Simulation summary

Formula & Space group & Case & measured & Theory & Volume [Å³ per atom] \\
\hline
MoIr & Pnma & -3% uniaxial strain along [001] & unstrained MoIr (Pmma): volume = 14.64 Å³/atom (diffraction) & PBEsol & 14.4 \\